Calculated properties

crystal & symmetry & system & theory & remark & volume [Å³/atom] & measured \\
\hline
fluorite-type IrO$_2$ & - & - & GGA-PBEsol & doubtful & 10 & IrO2 (P42/mnm): volume = 10.68 Å³/atom (diffraction) \\
ReTaS$_2$Se$_2$ & P3m1, trigonal & - & PBE+D3(BJ) & - & 19 & - \\
wurtzite InSb & P6$_3$mc, hexagonal & +1.6% uniaxial strain along [1-100] & GGA-PBE & - & 37 & unstrained InSb (F-43m): volume = 34.12 Å³/atom (diffraction) \\
Sn$_2$LaKO$_6$ & P4/mmm, tetragonal & started as Cm & PBEsol+D3 & - & 14 & - \\
Al$_2$CuCo & Fm-3m, cubic & - & r2SCAN meta-GGA & - & 12 & - \\
Zn$_4$S$_2$SeTe & P3m1, trigonal & P3m1 order with 10% unlike pairs & GGA-PBEsol & - & 22 & - \\
Zr$_4$Mn$_3$CaO$_{12}$ & Im-3, cubic & - & PBE+U & - & 13 & - \\
cubic ZrO$_2$ & Fm-3m, cubic & at 6 GPa & DFT-LDA & - & 10 & ZrO2 (Fm-3m) at ambient pressure: volume = 10.99 Å³/atom (diffraction) \\